Compound & Space group & Case & experiment & Functional & Remark & Result \\
\hline
VMo3 & - & (010) film, about 9 Å thick ({110} on the underlying cubic axes), with Ta for the outermost V & - & hybrid DFT (HSE06) & - & density of states N(E) averaged over approximately E_F ± 0.2 eV 0.539 states/eV per atom \\
ordered Zr0.875Ti0.125N & P4/mmm, No. 123 & neutral vacancy on the nitrogen sublattice (site 3 of 4), 32 atoms per supercell, pure elements as reference & - & SevenNet-l3i5 (machine-learned potential) & - & formation energy 2.77 eV \\
IrGe2 & C2/m & neutral Ir vacancy, 36-atom cell, Ge-rich & - & hybrid DFT (HSE06) & doubtful: it includes the strain energy of another functional's geometry & formation energy 1.18 eV \\
InAgS2 & C2/m, No. 12 & - & InAgS2 (chalcopyrite, I-42d): Debye temperature = 201 K & DFT (PBEsol) & - & Hill shear modulus 11.28 GPa; modulus of elasticity (Hill average) 31.91 GPa; ν_VRH 0.414; longitudinal sound velocity v_l (polycrystalline) 3.896 km/s; transverse sound velocity v_t of the polycrystalline aggregate 1.495 km/s; Debye temperature from elastic constants 176.0 K \\
InP & P42/mnm & - & InP (F-43m): formation enthalpy = -75 kJ/mol (298 K, thermochemical tables) & PET-MAD-S 1.6 (machine-learned potential) & - & E_f -0.29 eV/atom \\
Fr2PoCl4Br2 & I4/mmm, No. 139 & - & - & MS1 & - & theoretical band gap 3.25 eV \\
CdZn2O3 & I4/mmm & (110) surface, 6.7 Å film & - & DFT (PBEsol) & - & E_surf 0.54 J/m2 \\
Zn3Cu2AuHf3 & P31m, No. 157 & neutral vacancy on the zinc sublattice, 27 atoms/cell & - & hybrid DFT (HSE06) & - & density of states N(E) averaged over approximately E_F ± 0.4 eV 0.534 states/eV per atom \\
MgCu2SiS4 & Pmn21 & Ge substituting for Mg, 1 in 4 & undoped MgCu2SiS4 (Pmn21): band gap = 3.2 eV (powder, UV/Vis/NIR diffuse reflectance) & ωB97X & - & theoretical maximum gap around the Fermi energy 7.298 eV; theoretical energy of the lowest unoccupied state relative to the highest occupied state 7.298 eV \\
NiPt9Ta2 & P4/mmm, No. 123 & neutral vacancy on the platinum sublattice (site 4 of 4), 24 atoms per supercell, pure elements as reference & - & PET-OMat-S (machine-learned potential) & - & formation energy 1.81 eV \\
chalcopyrite ZnGeP2 & I-42d & Nb substituting for Ge, 1 in 8 & - & DD-RSH-CAM & - & theoretical energy of the lowest unoccupied state relative to the highest occupied state 0.895 eV; total spin moment per cell 1 μB; maximum spin magnetic moment on a single atom 0.602 μB \\
Ga6In2AsSe7 & P1, No. 1 & two solute atoms far from each other & - & SCAN+rVV10 & doubtful: it includes the strain energy of another functional's geometry & pair binding energy (negative = bound) -0.188 eV \\
Ni3ZnSi2 & P6/mmm & neutral Zn vacancy, 36-atom cell, from the pure elements & - & DFT (r2SCAN) & - & formation energy 1.84 eV \\
Pd2PtZr & P4/mmm, No. 123 & - & - & HISS & - & theoretical band gap 0.00 eV \\
beta-MoSi2 & - & - & - & hybrid DFT (HSE06) & - & theoretical maximum gap around the Fermi energy 0.565 eV; theoretical energy of the lowest unoccupied state relative to the highest occupied state 0.565 eV \\
ordered In0.625Ga0.25Al0.125N & P3m1, No. 156 & indium-site cadmium (site 1 of 5), 1 in every 20 substituted & - & r²SCAN+SOC & - & theoretical maximum gap around the Fermi energy 0.488 eV; theoretical energy of the lowest unoccupied state relative to the highest occupied state 0.000 eV \\
HfSnGe2O8 & Imm2 & - & - & DFT (PBEsol) & - & E_f -2.12 eV/atom \\
Sn3Pd12W & P4/mmm, No. 123 & neutral tungsten antisite on the tin site (site 2 of 2), 32 atoms/cell & - & mBEEF & - & density of states N(E) averaged over approximately E_F ± 0.4 eV 0.677 states/eV per atom \\
TiSc4As5 & I4/m, No. 87 & - & - & DFT (PBEsol) & - & min. optical phonon freq. at Γ (imag. as negative) 108.4 cm^-1 \\
ordered Ga0.2Al0.8P0.8As0.2(010) surface & Cm, No. 8 & 5.8 Å thick film & - & HSEsol & doubtful: it includes the strain energy of another functional's geometry & E_surf 1.06 J/m2 \\
SnTi6ZrSi3 & R3m, No. 160 & - & - & DFT (r2SCAN) & - & density of states N(E) averaged over approximately E_F ± 0.4 eV 0.832 states/eV per atom; mixing energy relative to ZrTi6Sn4 and ZrTi6Si4 in the R-3m structure -6.828 meV/atom \\
SnRu2U2 & P4/mbm, No. 127 & tin-site lead, 1 in every 6 substituted & - & DFT (PBEsol) & - & density of states N(E) averaged over approximately E_F ± 0.4 eV 1.996 states/eV per atom \\
CaMgGe & P4/nmm & - & - & PET-OMat-S+D3(BJ) (machine-learned potential) & - & elastic stiffness constant C44 36.74 GPa; ν_VRH 0.199; longitudinal sound velocity v_l (polycrystalline) 5.321 km/s; transverse sound velocity v_t of the polycrystalline aggregate 3.263 km/s; Debye temperature from elastic constants 377.7 K \\
MnCuSrSe3 & P21/m, No. 11 & - & - & PBEsol+SOC & - & theoretical band gap 0.00 eV \\